[GFN1-xTB (tight binding)] Ga₂CdO₄ spinel: volume per atom = 12.3 Å³ per atom
[GGA-PBEsol] TiCs₂IBr₄Cl [I4mm] (remark: doubtful): static dielectric constant ε_0 = 9.3
[r²SCAN] Sn₂AlMgBa [I4̄m2], sheared by +0.75% between the [001] and [100] axes: density of states N(E) averaged over approximately E_F ± 0.2 eV = 0.387 states/eV per atom, E(ε) − E(0) = 0.087 meV per atom, τ_shear = 0.126 GPa
[TPSSh] V₂CaO₆ [C2/m], +1% strain along [001], no Poisson relaxation: calculated band gap = 3.90 eV
[DFT-LDA] α-Si₃N₄, biaxially strained by +4.5% in the (112̄0) plane: calculated band gap = 4.32 eV [expt.: unstrained Si3N4 (P31c): optical gap 5.6 eV (powder, diffuse reflectance edge)]
[HSE] PbS2 [Pnnm]: calculated minimum direct energy gap = 1.636 eV
[HSE] MgZnO2 [P-6m2], +1% biaxial strain in the (10-10) plane: calculated minimum direct energy gap = 3.567 eV [expt.: MgZnO2 (alloy, P63mc): band gap 4.5 eV (film)]
[r²SCAN] CdBe2Zn2Se5 [R3m]: formation energy from the elements = -0.79 eV/atom
[MACE-MPA-0 (machine-learned potential)] In₂CdNi₉ [P3̄m1], lattice fixed to that of Pt₉CdIn₂ (remark: without LO-TO splitting): highest phonon wavenumber at q = 0 (without LO–TO splitting) = 127 cm-1
[DFT-LDA] YScAl2Ge2 [Pm]: volume per atom = 18.3 Å³ per atom
[TM] BiCu₂LiS₄ [I4̄2m] (remark: doubtful: it includes the strain energy of another functional's geometry): formation energy from the elements = -0.37 eV/atom
[GFN1-xTB (tight binding)] B₃N₂P [I4̄m2], P = 6 GPa (remark: without LO-TO splitting): highest phonon wavenumber at q = 0 (without LO–TO splitting) = 1009 cm-1
[PET-OMAD-S (machine-learned potential)] CsScSe2 [P-3m1]: arithmetic mean of the Voigt and Reuss shear moduli = 22.82 GPa, VRH Young's modulus = 57.63 GPa, elastic stiffness constant C11 = 67.67 GPa, elastic stiffness constant C12 = 23.90 GPa, elastic stiffness constant C13 = 21.40 GPa, elastic stiffness constant C33 = 99.84 GPa
[GGA-PBEsol] SrGeP₂ [I4̄2d]: elastic stiffness constant C13 = 32.32 GPa, elastic stiffness constant C33 = 48.21 GPa, elastic stiffness constant C44 = 15.95 GPa, VRH Poisson's ratio = 0.364, longitudinal wave velocity of the polycrystalline aggregate = 4.303 km/s, isotropic aggregate V_S = 1.988 km/s
[r²SCAN] ZnHgMgTe₃ [Pmm2]: lowest optical phonon frequency at Γ (imaginary shown as negative) = 21.61 cm-1, directionally averaged lattice thermal conductivity κ_L at 300 K = 1.636 W/m·K, direction-averaged lattice contribution to the thermal conductivity at 300 K with every element isotopically pure = 1.662 W/m·K
[PBEsol+SOC] LaCoPtAs2 [I-4m2]: density of states N(E) averaged over approximately E_F ± 0.4 eV = 0.683 states/eV per atom, maximum site-projected spin moment = 1.097 Bohr magnetons, largest magnitude of the atomic orbital moment μ_L = 0.049 Bohr magnetons